Computed values

[r2SCAN meta-GGA] MgZn4O5 (space group C2/m), -1.5% biaxial strain parallel to (001), zero out-of-plane strain: lowest optical phonon frequency at Γ (imaginary shown as negative) = 133.2 cm-1, average high-frequency dielectric constant = 4.276, zero-frequency electronic refractive index (directional average) = 2.068
[r2SCAN+D3(BJ)] AuAlI4 (space group R-3m), P = 2 GPa: density of states within about 0.2 eV of the Fermi energy = 0.685 states/eV per atom
[DFT (PBEsol)] LaSbAl2O6 (space group I-42m): cell volume per atom = 10.6 Å3/atom
[DFT (PBE)] Tm2Ni15Ga2 (space group R-3m): cell parameter a = 8.269 Å, lattice parameter c = 12.20 Å
[DFT (PBE)] PdNi7Ge7Si (space group Pm), +1.6% biaxial strain parallel to (001), zero out-of-plane strain: density of states within about 0.4 eV of the Fermi energy = 0.358 states/eV per atom, elastic strain energy = 6.602 meV atom⁻¹, average in-plane normal stress (+ tensile, − compressive) = 4.658 GPa
[DFT (PBE)] zirconium(IV) sulfide (space group P63mc): theoretical band gap = 0.78 eV; vs measured: ZrS2 (1T, P-3m1): band gap = 1.68 eV
[HSE06@PBE] tantalum dioxide fluoride (space group P42/mmc), P = 3 GPa: theoretical Eg (direct) = 4.394 eV; vs measured: TaO2F (perovskite-type with empty A site, Pm-3m) at ambient pressure: band gap = 4.1 eV (powder, diffuse reflectance)
[DFT (PBE)] ReSTe, two-dimensional structure: density of states within about 0.2 eV of the Fermi energy = 0.868 states/eV per atom
[HSE06@PBE] BaSn3O4, two-dimensional structure, at the lattice parameters of PbSn3O4 (remark: doubtful): ionization potential (IP) = 3.63 eV
[DFT-LDA] ScAl2B5As8 (space group Cm) (remark: doubtful: it includes the strain energy of another functional's geometry): formation enthalpy = 0.05 eV atom⁻¹
[SevenNet-0 (machine-learned potential)] Sr3ZnHF7 (space group Amm2): lowest optical phonon frequency at Γ (imaginary shown as negative) = -172.8 cm-1
[r2SCAN meta-GGA] SiSn (space group Fm-3m), (001) biaxial strain, ε = +1.5%: cell volume per atom = 22.8 Å3/atom
[r2SCAN meta-GGA] AgCu (space group P3m1): cell volume per atom = 14.6 Å3/atom
[optB88-vdW] Sn2SeTe (space group R-3m): K0 = 46 GPa
[PET-OMat-S (machine-learned potential)] Co2GeSi (space group P21/m): cell volume per atom = 12.5 Å3/atom
[DFT (PBEsol)] Nb3WO8 (space group Cmmm), P = 3 GPa: density of states within about 0.4 eV of the Fermi energy = 0.455 states/eV per atom
[PBE+D3(BJ)] HfSSe (space group P3m1): Hill shear modulus = 22.48 GPa, E_Hill = 56.07 GPa, elastic constant C11 = 127.1 GPa, elastic constant C12 = 24.55 GPa, elastic constant C13 = 9.84 GPa
[DFT-LDA] Hf3Si3N8 (space group Imm2), P = 8 GPa: average electron effective mass = 0.91 m_0
[DFT (PBEsol)] In3GaSb2As2 (space group Pmm2): volumetric mass density = 5.606 g/cm3, ⟨dNN⟩ = 2.644 Å, cell parameter a = 4.377 Å, b = 4.395 Å, lattice parameter c = 12.43 Å, mean distance between the antimony site and the 4 closest atoms = 2.751 Å
[SevenNet-0 (machine-learned potential)] Ag2AsO3F (space group C2/c), -4.5% [100] uniaxial strain: elastic strain energy = 2.265 meV atom⁻¹, uniaxial normal stress (compression negative) = -0.970 GPa
[r2SCAN meta-GGA] In2AlP2As (space group P3m1), P = 3 GPa: theoretical Eg (direct) = 1.337 eV
[DFT (PBE)] bismuth oxysulphide (space group I4/mmm): theoretical Eg (direct) = 1.592 eV
[r2SCAN meta-GGA] zinc aluminum selenide (space group Aem2) (remark: doubtful: it includes the strain energy of another functional's geometry): energy relative to the I-4 ordering = 16.01 meV atom⁻¹
[Tersoff (force field)] Ge5Si3 (space group P3m1), +1% biaxial strain in the (0001) plane (remark: without LO-TO splitting): maximum zone-center phonon frequency (no LO-TO splitting) = 433 cm-1
[GFN1-xTB (tight binding)] HfSi5N8 (space group I-4) (remark: doubtful: the cell is unstable against strain in DFT): elastic constant C44 = 80.93 GPa
[TASK] vacancy-ordered double perovskite rubidium hexachloroplatinate(IV), at the lattice parameters of Cs2PtCl6: theoretical band gap = 2.61 eV
[r2SCANh] Pb2HfTiO6 (space group Pmm2), +0.75% [010] uniaxial strain: theoretical Eg (direct) = 3.523 eV
[DFT (PBE)] HfGe3O8 (space group Immm): volumetric mass density = 6.867 g/cm3, ⟨dNN⟩ = 1.929 Å, cell parameter a = 6.013 Å, b = 6.423 Å, lattice parameter c = 6.566 Å, mean distance between the germanium site and the 6 closest atoms = 1.942 Å
[DFT (PBEsol)] InGa2Al3P6 (space group Pm): hole effective mass mh* harmonically averaged over directions = 0.307 m_0
[r2SCAN meta-GGA] lanthanum orthoniobate (space group P-4m2) (remark: doubtful): average electron effective mass = 0.73 m_0
[BLYP] Mn2SSe (space group P3m1) (remark: not the ground state): magnetic moment = 2.50 μ_B/atom
[DFT (PBEsol)] TaW3CN3 (space group Cm): theoretical band gap = 0.00 eV